First-principles data

DFT-PBEsol predicts that InGa6As3Sb4 (R3m) has a formation energy of -0.14 eV atom⁻¹.
DFT (LDA) gives cubic LiTiIrSn (F-43m, cubic) a formation energy of -0.73 eV atom⁻¹.
SG4 predicts that TiCu6Al5 (Cmmm) has a density of states within about 0.4 eV of the Fermi energy of 0.435 states/eV per atom.
PBEsol+D3(BJ) gives InSbS (C2/m) a calculated energy band gap of 0.75 eV.
SOGGA predicts that Ti4Pd3Pt (Fmm2) has a formation energy of -0.66 eV atom⁻¹.
HISS predicts that tetragonal TiMoIr4Ag2 (P-4m2, tetragonal) has a calculated energy band gap of 0.00 eV.
DFT-PBEsol gives orthorhombic Sn4Ge3Si3 (Imm2, orthorhombic) (-1.5% biaxial strain in the (001) plane) a calculated energy band gap of 0.00 eV.
MACE-MPA-0 (machine-learned potential) gives monoclinic Ba2Ir3O8 (C2/m, monoclinic) a formation energy of -1.56 eV atom⁻¹.
evGW0@r2SCAN predicts that cubic AgBC4N4 (P-43m, cubic) has an onset energy of strong light absorption (abs. coeff. 10/μm) of 7.847 eV, a R(589 nm) of 4.160 %, an index of refraction at 589 nm of 1.512, an optical extinction coefficient at a wavelength of 589 nm of 0.000, an index of refraction at 193 nm of 1.695 and an optical extinction coefficient at a wavelength of 193 nm of 0.000.
DFT (r2SCAN) gives Ga5AlAs4Sb2 (P3m1) an a-axis lattice constant of 4.109 Å, a lattice constant c of 20.36 Å, a density of 5.124 g/cc and an average nearest-neighbor distance ⟨dNN⟩ of 2.491 Å.
DFT (r2SCAN) gives cubic WO3 a mean atomic volume of 13.8 A^3/atom. In experiments on WO3 (P21/c), the volume is 13.24 Å³/atom (diffraction).
DFT (r2SCAN) predicts that tetragonal In2Cu2BiSb (P-4m2, tetragonal) (at 1 GPa) has an a-axis lattice constant of 4.586 Å, a lattice constant c of 6.456 Å, a density of 8.408 g/cc, an average nearest-neighbor distance ⟨dNN⟩ of 2.787 Å, a smallest first-neighbour distance of indium of 2.752 Å and a longest In–neighbour distance in the first coordination sphere of 3.243 Å.